DFT results

revPBE gives FeMnO2 [No. 12] (remark: doubtful) a DOS within ~0.4 eV of E_F of 0.654 states/eV per atom. GGA-PBE predicts that Co2Au2In3Al3 [No. 6] (+1.2% biaxial strain parallel to (001)) has a mean atomic volume of 18 Å³ per atom. r2SCAN meta-GGA predicts that BiPb2TaO6 [Pmm2] (remark: doubtful: it includes the strain energy of another functional's geometry) has an E_f of -1.9 eV atom⁻¹. GGA-PBEsol predicts that gamma-Mg2GeO4 has an E_f of -2.5 eV atom⁻¹. PET-MAD-S 1.6+D3(BJ) (machine-learned potential) gives InGa3S4 [No. 156] a mean atomic volume of 22 Å³ per atom. r2SCAN meta-GGA predicts that rock-salt KCl has a harmonic average of the effective mass of holes over crystal directions of 1.741 mₑ and a T_m of 950.7 K. In the lab, it shows a melting point of 776 °C (sylvite). MACE-MPA-0 (machine-learned potential) gives BaSnO2S [No. 123] a softest optical mode frequency at q = 0 (negative if unstable) of -141.6 cm-1. PBE+U gives CsNi2O3 [No. 12] an E_f of -1.1 eV atom⁻¹. GGA-PBEsol gives V2AlC MAX phase (+1.2% strain applied along the [11-20] axis) a mean atomic volume of 12 Å³ per atom. GGA-PBE gives Cd3SeTe2 [Cm] (-1% uniaxial strain along [001]) an electron effective mass m* of 0.06 mₑ. GGA-PBE predicts that Fe3Co2Mn [No. 123] has an a-axis length of 2.831 Å, a lattice constant c of 8.535 Å, a ρ of 8.261 g/cm^3, an average nearest-neighbour interatomic distance of 2.452 Å, a shortest bond length from Mn to its first coordination sphere of 2.449 Å and a maximum distance from Mn to its first-shell neighbors of 2.449 Å. LDA (VWN) predicts that Ag7In3 [P3m1] (+1.6% uniaxial strain along [0001], other dimensions held) has a DOS within ~0.2 eV of E_F of 0.347 states/eV per atom. PBE0 gives cubic TiO2 [No. 225] a calculated band gap E_g of 3.4 eV. Experimentally, TiO2 (anatase, I41/amd) has a band gap of 3.2 eV. GGA-PBE gives In3As2Sb [No. 156] a ρ of 5.347 g/cm^3, an average nearest-neighbour interatomic distance of 2.708 Å, an a-axis length of 4.484 Å, a lattice constant c of 10.99 Å and an average nearest-neighbor distance at the 4-coordinate In site of 2.748 Å. r2SCAN meta-GGA gives PdMg [R-3m] a DOS within ~0.2 eV of E_F of 0.349 states/eV per atom and an energy relative to the CsCl-type phase of 222.3 meV atom⁻¹. GGA-PBEsol gives CsGeClI2 [No. 123] (remark: without LO-TO splitting) a highest phonon wavenumber at q = 0 (without LO–TO splitting) of 79 cm-1. HSE06@PBE gives a two-dimensional crystal of MoW3Se8 (in-plane ε_xx = ε_yy = +3%) an ionization energy of 5.4 eV. r2SCAN meta-GGA predicts that Sn2ZnO3 [No. 12] has an E_f of -1.4 eV atom⁻¹. GFN1-xTB (tight binding) gives Ga6N5P [No. 8] (+1.5% strain applied along the [010] axis) an E(ε) − E(0) of 1.288 meV atom⁻¹ and a stress along the uniaxial loading direction (positive for tension) of 1.903 GPa. GGA-PBE gives Ga4SnO8 [No. 12] (+4.5% (100) biaxial strain, out-of-plane dimension fixed) an average nearest-neighbour interatomic distance of 1.964 Å, a shortest bond length from O to its first coordination sphere of 1.911 Å and a maximum distance from O to its first-shell neighbors of 2.206 Å. GGA-PBE gives Be12Cr [No. 139] (lattice fixed to that of Be12Ta) a calculated band gap E_g of 0.0 eV. Experiment gives unstrained Be12Cr (I4/mmm) a band gap of 0 eV (a metal, no gap). GGA-PBEsol predicts that Ge2ZrSiO6 [No. 123] has an electron effective mass m* of 0.21 mₑ. MS2 gives AlBN2 [No. 187] (under 0.5 GPa pressure) an electron effective mass m* of 0.75 mₑ. GGA-PBE predicts that ZrRuN2 [No. 164] has a calculated band gap E_g of 0.0 eV. PBE+U predicts that Na2GdAgI6 [No. 146] has an a-axis length of 7.907 Å and a lattice constant c of 21.44 Å. PBE0 predicts that rock-salt SrTe has a calculated band gap E_g of 3.1 eV. In experiments on it, the smallest direct gap is 3.6 eV (optical spectroscopy). GGA-PBE gives Hf4Co7Ge6 [Im-3m] (-1.5% biaxial strain in the (110) plane) a DOS within ~0.4 eV of E_F of 0.464 states/eV per atom and an E(ε) − E(0) of 8.097 meV atom⁻¹. GW (G₀W₀@PBEsol) predicts that BaTiO2S [No. 6] (-2.4% strain applied along the [010] axis) has a calculated band gap E_g of 3.4 eV. rev-vdW-DF2 gives HfSiC2 [R3m] (+2% biaxial strain in the (0001) plane, other dimensions held) a calculated band gap E_g of 1.3 eV. GGA-PBE gives Hf4Zr2SiGeO16 [No. 115] (remark: doubtful: it includes the strain energy of another functional's geometry) an E_f of -3.0 eV atom⁻¹. GGA-PBEsol predicts that HfZr2O6 [No. 5] (-1.2% strain applied along the [100] axis) has an a-axis length of 10.54 Å, a lattice constant b of 6.211 Å, a lattice constant c of 6.811 Å, a ρ of 3.404 g/cm^3, an average nearest-neighbour interatomic distance of 1.944 Å and a shortest bond length from O to its first coordination sphere of 1.935 Å. RPBE gives AuPb2Si2 [Aea2] (remark: doubtful) a DOS within ~0.2 eV of E_F of 0.422 states/eV per atom.